First-principles data

[SevenNet-l3i5 (machine-learned potential)] MgGdCu₂ (space group Fm3̄m, No. 225) (remark: without LO-TO splitting): highest-frequency Γ mode without LO–TO splitting = 206 1/cm
[PBEsol] ordered Hg₀.₇₅Cd₀.₂₅Se (space group R3m, No. 160) (remark: without LO-TO splitting): highest-frequency Γ mode without LO–TO splitting = 183 1/cm
[LDA] cubic K₂SiH₆ (space group Fm3̄m, No. 225) (remark: without LO-TO splitting): highest-frequency Γ mode without LO–TO splitting = 1745 1/cm [observed: highest zone-centre phonon 1739 cm⁻¹ (powder, Raman)]
[r2SCAN] MgAu₂SiSe₄ (space group Pmn2₁, No. 31) (remark: without LO-TO splitting): highest-frequency Γ mode without LO–TO splitting = 426 1/cm
[PET-OMat-S+D3(BJ) (machine-learned potential)] Ga₂BAs₂Sb (space group Imm2, No. 44) (remark: without LO-TO splitting): highest-frequency Γ mode without LO–TO splitting = 595 1/cm
[HSE06+D3(BJ)] IBr (space group P2₁/c, No. 14), on the lattice of ICl (remark: without LO-TO splitting): highest-frequency Γ mode without LO–TO splitting = 248 1/cm
[PET-MAD-S 1.6 (machine-learned potential)] Ge3Si5C8 (space group P3m1) (remark: without LO-TO splitting): highest-frequency Γ mode without LO–TO splitting = 888 1/cm
[r2SCAN] ceria (CeO₂), +4.5% shear strain between [001] and [110] (remark: without LO-TO splitting): highest-frequency Γ mode without LO–TO splitting = 437 1/cm [observed: unstrained CeO2 (fluorite, Fm-3m): highest zone-centre phonon 465 cm⁻¹]
[MACE-MPA-0 (machine-learned potential)] Ti₂MoAl₅ (space group Pmm2, No. 25) (remark: without LO-TO splitting): highest-frequency Γ mode without LO–TO splitting = 361 1/cm
[HISS] tetragonal YC2 (space group I4/mmm), -2% biaxial strain in the (001) plane (remark: without LO-TO splitting): highest-frequency Γ mode without LO–TO splitting = 1776 1/cm
[PET-MAD-S 1.6 (machine-learned potential)] Sn3Se2Te (space group C2/c) (remark: without LO-TO splitting): highest-frequency Γ mode without LO–TO splitting = 129 1/cm
[r2SCAN] Na2Pd3Se4 (space group Fmmm) (remark: without LO-TO splitting): highest-frequency Γ mode without LO–TO splitting = 260 1/cm